Calculated properties

With DFT-r2SCAN, we obtain for SiGeN2 [Pmn21] a volume per atom of 14 A^3/atom.

With DFT-r2SCAN, we obtain for LiGeP [P3m1] a volume per atom of 19 A^3/atom.

Calculations on InZn4Al2 [C2/m] with PET-OMAD-S (machine-learned potential) (remark: doubtful) yield a volume per atom of 17 A^3/atom.

With DFT-PBEsol, we obtain for CsSrIrH6 [F-43m] a volume per atom of 15 A^3/atom.

Calculations on L12 Pt3Sn [Pm-3m] (+1% isotropic strain within the (111) plane) with rMS-RPBEl yield a volume per atom of 16 A^3/atom. In the lab, unstrained Pt3Sn (Pm-3m) shows a volume of 16.00 Å³/atom (diffraction).

With DFT-PBEsol, we obtain for Cd3HgTe4 [R3m] (under an applied pressure of 0.5 GPa) a volume per atom of 34 A^3/atom.

With DFT-PBEsol, we obtain for CaC2N2S2 [C2/c] a volume per atom of 17 A^3/atom. When CaC2N2S2 (C2/c) is measured, the volume is 17.37 Å³/atom (diffraction).

With MACE-MPA-0 (machine-learned potential), we obtain for NaPN2 [Fd-3m] a volume per atom of 13 A^3/atom. Experimentally, NaPN2 (I-42d) has a volume of 10.78 Å³/atom (diffraction).